PBEsol gives Au1 In3 [P4/mmm] a calculated electronic band gap of 0.00 eV.

revPBE gives C1 Nb2 Si1 [R-3m] a calculated electronic band gap of 0.00 eV.

In experiments on Ca1 Mg2 N2 (P-3m1), the band gap is 3.2 eV (trigonal P-3m1, powder, 300 K, diffuse reflectance). HSE06 predicts that Ca1 Mg2 N2 [P-3m1] has a calculated electronic band gap of 3.08 eV.

PBEsol predicts that Br1 P1 Pd1 [P212121] has a calculated electronic band gap of 0.15 eV.

Experimentally, PbS (Fm-3m) has a band gap of 0.41 eV (cubic, 298 K). GW (G₀W₀@PBE) gives B1 PbS a calculated electronic band gap of 0.60 eV.

AM05 predicts that Cu2 S4 Sn1 Zn1 [I-42m] (shear strain of +2.25% between the [110] and [001] directions) (remark: doubtful: so small a gap may close between the k-points) has a calculated electronic band gap of 0.08 eV.

PBE predicts that Al1 Ga2 Mn1 [Fm-3m] (cell parameters taken from MnPt2Al) has a calculated electronic band gap of 0.00 eV.

Measurements on unstrained Ga1 P1 (cubic, F-43m) find a band gap of 2.26 eV (300 K). LDA gives Ga1 P1 (cell parameters taken from GaAs) a calculated electronic band gap of 0.80 eV.

GW (G₀W₀@LDA) predicts that antifluorite K2Te has a calculated electronic band gap of 3.54 eV.

Experiment gives GaTe0.5Se0.5 (alloy, monoclinic, C2/m) a band gap of 1.8 eV (nanostructure, photoluminescence). LDA predicts that ordered GaTe0.5Se0.5 [P-3m1] has a calculated electronic band gap of 0.26 eV.

PBEsol predicts that Al1 Bi1 O6 Sr2 [Fm-3m] (at 6 GPa) has a calculated electronic band gap of 0.56 eV.

Experiment gives Al0.75Ga0.25N (alloy, wurtzite, P63mc) a band gap of 5.25 eV (film, 300 K, deep-UV photoluminescence). HSE06 predicts that GaAl3N4 [P-43m] (at 12 GPa) has a calculated electronic band gap of 4.70 eV.

GW (G₀W₀@PBEsol) gives ordered In0.5Ga0.25Al0.25N [P3m1] (+0.5% (0001) biaxial strain) a calculated electronic band gap of 1.14 eV.

Experiment gives CdS (P63mc) a band gap of 2.5 eV (wurtzite, bulk). GW (G₀W₀@PBE) gives wurtzite CdS a calculated electronic band gap of 1.89 eV.

HSEsol gives beta-MoSi2 [P6222] (+3% biaxial strain in the (0001) plane) a calculated electronic band gap of 0.56 eV.

PBEsol predicts that La2Ni4Zn3Ge3 [P6/mmm] (+2.4% biaxial strain in the (0001) plane) has a calculated electronic band gap of 0.00 eV.